rVV10 predicts that ZrTe [P4/nmm] (+2.4% biaxial strain in the (001) plane) (remark: without LO-TO splitting) has a highest phonon wavenumber at q = 0 (without LO–TO splitting) of 184 cm-1.
AM05 gives AuLiNi6Pt4 [I4/mmm] a DOS near EF (about ±0.4 eV) of 1.366 states/eV per atom, a spin polarisation in the vicinity of the Fermi level of -34.75 % and a maximum atom-resolved spin moment of 0.647 μB.
vdW-DF2 gives InGaBAlP4 [Pm] a formation energy from the elements of -0.27 eV/atom.
HISS gives delta-Sb2Te (+0.8% uniaxial strain along [1-100]) (remark: doubtful) a calculated bandgap energy of 0.21 eV.
HSE03 gives CrRb2F5 [P4/mmm] (+4.5% biaxial strain in the (001) plane, other dimensions held) a calculated bandgap energy of 4.85 eV.
PBEsol gives In2BNP2 [Cm] (-2.25% uniaxial strain along [001]) a DOS near EF (about ±0.2 eV) of 0.050 states/eV per atom, a strain energy Es of 2.893 meV per atom and a σ (uniaxial, tension positive) of -2.433 GPa.
r²SCAN gives Ga2MgGe [P4/mmm] (remark: doubtful: it relaxed to a cell whose proportions differ from the given one's by over 8%; without LO-TO splitting) a highest phonon wavenumber at q = 0 (without LO–TO splitting) of 239 cm-1.
r²SCAN predicts that Al2ZnO4 spinel [Fd-3m] (-1.5% uniaxial strain along [111]) has a lowest zone-center optical phonon frequency (negative if imaginary) of 194.1 cm-1, an average high-frequency dielectric constant of 3.217, an isotropically averaged refractive index n(λ → ∞) of 1.794 and a birefringence Δn (ne − no) of -0.010. Experimentally, unstrained Al2ZnO4 (gahnite (spinel), Fd-3m) has a refractive index of 1.805 (at 589 nm, natural mineral).
PET-MAD-S 1.6 (machine-learned potential) gives Ga2In3AsSb4 [R3m] a lowest zone-center optical phonon frequency (negative if imaginary) of 29.02 cm-1.
r²SCAN predicts that CoN [F-43m] (at 9 GPa) has a DOS near EF (about ±0.2 eV) of 0.693 states/eV per atom and an average Fermi velocity of 5.095 10⁵ m/s.
PET-MAD-S 1.6 (machine-learned potential) predicts that rhombohedral GeTe has a cell volume per atom of 27.8 Å³/atom. Experimentally, GeTe (Fm-3m) has a volume of 27.16 Å³/atom (diffraction).
r²SCAN gives Al2Ga4InAs7 [R3m] (remark: doubtful) a basal-plane (⊥ c) lattice thermal conductivity at T = 300 K of 26.32 W/m·K and a κph ∥ c at 300 K of 13.69 W/m·K.